formula  symmetry  system  experiment  functional  remark  result
AlIn5P6  P-4m2, No. 115  -  -  optB86b-vdW  doubtful: it includes the strain energy of another functional's geometry  formation enthalpy -0.26 eV atom⁻¹
LiNa2Rh3Sn3Zr3  Imm2, No. 44  -  -  r²SCAN  -  atomic volume 17.6 Å³/atom
L12 Pd3Sn  -  -  -  PET-OMAD-S (machine-learned potential)  -  incompressibility 169 GPa
CdGaBiTe  R3m  -  -  LDA  -  atomic volume 32.0 Å³/atom
STe4Zn5  I-4m2, No. 119  -  -  PBEsol  -  minimum optical phonon frequency ω_min at the Γ point (imaginary modes negative) 43.08 cm-1
hexagonal BaF2  -  -  -  MS2  doubtful: it includes the strain energy of another functional's geometry  energy relative to the fluorite phase 109.0 meV/atom
FHOZn  R3m, No. 160  initial space group Cm  -  r²SCAN  without LO-TO splitting  highest Γ-point phonon frequency 3468 cm-1
Al7NP6  I-4m2, No. 119  -  -  PBEsol  -  C13 72.78 GPa; C33 124.4 GPa; C44 60.99 GPa; Poisson's ratio (Hill) 0.281; Vickers hardness predicted by an empirical model 7.374 GPa; v_L (polycrystal) 8.041 km/s
B6ScW2  P6/mmm, No. 191  -  -  PBEsol  -  C44 218.9 GPa; Poisson's ratio (Hill) 0.232; v_L (polycrystal) 7.472 km/s; transverse sound velocity v_t of the polycrystalline aggregate 4.415 km/s; Debye temperature from elastic wave velocities 705.2 K
RuPt  P4/mmm  -  -  LDA  -  density of states within about 0.2 eV of the Fermi energy 1.321 states/eV per atom; Fermi-surface average of v_F 5.107 10⁵ m/s
Al7InO12  Pm, No. 6  -  -  LDA  doubtful: it includes the strain energy of another functional's geometry  formation enthalpy -2.99 eV atom⁻¹
Cu3ORbSe  P3m1, No. 156  -  -  r²SCAN  without LO-TO splitting  highest Γ-point phonon frequency 558 cm-1
TaSe2  P-6m2  -3% biaxial strain in the (0001) plane, other dimensions held  unstrained TaSe2 (phase not stated): band gap = 0 eV (a metal, no gap)  LDA  -  calculated bandgap energy 0.00 eV
SrSnSSe  P4/mmm  -  -  PET-OMat-S (machine-learned potential)  without LO-TO splitting  highest Γ-point phonon frequency 199 cm-1
N5P3Pt4  R3, No. 146  -  -  MS-PBEl  -  ΔE_mix vs. Pa-3 PtN2 and Pa-3 PtP2 8.732 meV/atom
AlGeSc2Si  Imm2, No. 44  -  -  PET-OMat-S (machine-learned potential)  -  VRH shear modulus G 53.12 GPa; Young's modulus E in the Hill approximation 133.5 GPa; Poisson's ratio (Hill) 0.257; v_L (polycrystal) 6.405 km/s; transverse sound velocity v_t of the polycrystalline aggregate 3.665 km/s; Debye temperature from elastic wave velocities 460.3 K
AlCdInTe4  I-4, No. 82  -  -  DD-RSH-CAM  -  calculated bandgap energy 2.17 eV
high-temperature hexagonal Al2BaO4  -  under uniaxial strain of +0.75% in the [1-100] direction  -  r2SCAN+rVV10  -  ΔE vs. the undeformed cell 0.287 meV/atom; axial stress under uniaxial loading (tensile positive) 0.833 GPa
AlIrNbTi  F-43m, No. 216  -  -  PET-OMat-S (machine-learned potential)  not the ground state  VRH shear modulus G 62.19 GPa; Young's modulus E in the Hill approximation 166.9 GPa; C11 238.7 GPa; C12 145.4 GPa; C44 75.44 GPa; Poisson's ratio (Hill) 0.342
rhombohedral Al4C3  R-3m  -1% biaxial strain in the (10-10) plane  unstrained Al4C3 (R-3m): highest zone-centre phonon = 864.4 cm⁻¹ (powder, Raman)  PBEsol  without LO-TO splitting  highest Γ-point phonon frequency 882 cm-1
C3W4  I4/mmm, No. 139  -  -  PBEsol  -  density of states within about 0.2 eV of the Fermi energy 0.383 states/eV per atom; VRH shear modulus G 217.8 GPa; Young's modulus E in the Hill approximation 545.2 GPa; C11 822.1 GPa; C12 123.0 GPa; C13 152.0 GPa
C3HfNbW  I4mm, No. 107  -  -  PBEsol  -  minimum optical phonon frequency ω_min at the Γ point (imaginary modes negative) 116.9 cm-1
rock-salt PbSe  Fm-3m, No. 225  biaxially strained by +1% in the (110) plane  unstrained PbSe (NaCl type, Fm-3m): zone-centre TO phonon = 44 cm⁻¹ (77 K)  rev-vdW-DF2  without LO-TO splitting  highest Γ-point phonon frequency 49 cm-1
rhombohedral S2W  -  under uniaxial strain of +0.5% in the [11-20] direction  unstrained S2W (R3m): volume = 17.74 Å³/atom (diffraction)  r2SCAN+D3(BJ)  -  atomic volume 18.0 Å³/atom